Computed values

1. monoclinic YNbO4: DFT (r2SCAN) calculated smallest direct gap 4.312 eV; vs experimental value: band gap 4.55 eV (monoclinic fergusonite, powder, UV-vis diffuse reflectance)
2. InGaO3 (indium gallium oxide) [#148], ε_biax = -2.4% in the (0001) plane: DFT (PBE) calculated smallest direct gap 1.961 eV; vs experimental value: unstrained InGaO3 (β-Ga2O3 type, C2/m): band gap 3.3 eV (approximate)
3. HfZrTi2O8 [C222], +1.5% biaxial strain in the (001) plane, other dimensions held: B3LYP calculated smallest direct gap 4.002 eV
4. Hf2ZrTiO8 (hafnium zirconium titanium oxide) [#25], ε_biax = -1% in the (001) plane: DFT (PBE) calculated smallest direct gap 3.554 eV
5. cubic perovskite RbZnF3 [#221], ε_biax = +1% in the (111) plane: DFT (PBE) calculated smallest direct gap 4.729 eV
6. CuAu-ordered Ga2PAs [#115]: RPBE calculated smallest direct gap 0.667 eV; vs experimental value: GaP0.5As0.5 (alloy, F-43m): smallest direct gap 2.04 eV (polycrystal, 1e+17 carriers per cm³, 300 K, electroreflectance)
7. InTe (indium telluride) [#194], uniaxially strained by +1.5% along [11-20]: DFT (LDA) (remark: doubtful: the gap is so narrow that the bands may be crossed or inverted) calculated smallest direct gap 0.031 eV; vs experimental value: InTe (P63/mmc): band gap 1.8 eV (film, 2 layers, scanning tunnelling spectroscopy)
8. AgAlZr2O6 [Pmm2], at 5 GPa: HSE06@PBE calculated smallest direct gap 3.216 eV
9. In7P5As2 [#44], ordering with Imm2 symmetry, 43% of pairs unlike: HSE06+D3(BJ) calculated smallest direct gap 1.124 eV
10. Ba2SrZr3O9 [P-3m1]: DFT (PBE) calculated smallest direct gap 3.389 eV
11. low quartz (SiO2): DFT (LDA) calculated smallest direct gap 5.817 eV; vs experimental value: SiO2 (P42/mnm): optical gap 8.75 eV (single crystal, 290 K, optical absorption threshold)
12. In3GaP4 (indium gallium phosphide) [#8], ε_biax = -1.5% in the (001) plane: DFT (LDA) calculated smallest direct gap 0.282 eV; vs experimental value: In0.75Ga0.25P (P63mc): band gap 1.6 eV (nanostructure, 10 K, photoluminescence assigned to band-to-band emission)
13. K4SbTaO6 [P3], -3% uniaxial strain along [0001]: DFT (PBE) calculated smallest direct gap 3.221 eV
14. HfSiN2O [#9]: DFT (r2SCAN) calculated smallest direct gap 4.161 eV
15. Sn2SSe3 [#6], uniaxially strained by +2.4% along [001]: hybrid DFT (HSE06) (remark: doubtful: the k-points may have missed a band edge, or a crossing of bands) calculated smallest direct gap 1.530 eV
16. Zn6CN2Te [Pmn21], +2.4% biaxial strain in the (100) plane: DFT (PBE) calculated smallest direct gap 0.616 eV
17. YAlO3 (yttrium aluminum oxide) [#194], at the lattice parameters of InAlO3: HSE06@PBE calculated smallest direct gap 6.297 eV
18. MoWO6 (molybdenum tungsten oxide) [#99]: HSEsol calculated smallest direct gap 1.174 eV
19. Al4Sb3P [#215], uniaxially strained by +2% along [111]: HSE06@PBE calculated smallest direct gap 1.470 eV
20. smithsonite (ZnCO3) [#167]: PBE0@PBE calculated smallest direct gap 7.743 eV
21. HfZr3O8 [I-42m], -2.4% biaxial strain in the (001) plane: PW91 calculated smallest direct gap 4.372 eV
22. CdZnS2 (cadmium zinc sulfide) [#156], ε_biax = +1.5% in the (0001) plane: HSE06@PBE calculated smallest direct gap 2.224 eV
23. Ge3Si [#186]: PBE+D2 (remark: doubtful: the gap is so narrow that the bands may be crossed or inverted) calculated smallest direct gap 0.042 eV
24. La2ScAlO6 (lanthanum scandium aluminum oxide) [#123], at 1.5 GPa: hybrid DFT (HSE06) calculated smallest direct gap 4.375 eV
25. NaCl-type LiF: GW (G0W0 from PBE) calculated smallest direct gap 14.29 eV; vs experimental value: band gap 14.0 eV (rock-salt, approximate)
26. wurtzite GaP [P63mc], +4.5% biaxial strain in the (11-20) plane, other dimensions held: GW (G0W0 from PBE) calculated smallest direct gap 1.616 eV; vs experimental value: GaP (P63mc): band gap 2.19 eV (nanostructure, film, 10 K, photoluminescence excitation)
27. SbTeI [#14]: HSE06@PBE calculated smallest direct gap 1.417 eV
28. NaLaHf2O6 (sodium lanthanum hafnium oxide) [#123]: WC calculated smallest direct gap 3.646 eV
29. Bi2O2BrI [#99]: B3LYP calculated smallest direct gap 3.271 eV
30. GeTiO4 [Cmmm]: BLYP calculated smallest direct gap 1.171 eV
31. Pb3ZrSn2O9 (lead zirconium tin oxide) [#99], at the lattice parameters of Pb3ZrTi2O9: DFT (r2SCAN) calculated smallest direct gap 3.352 eV
32. In2GaP3 (indium gallium phosphide) [#44], +1.6% strain along the [010] axis, no transverse cell relaxation: DFT (PBEsol) calculated smallest direct gap 0.668 eV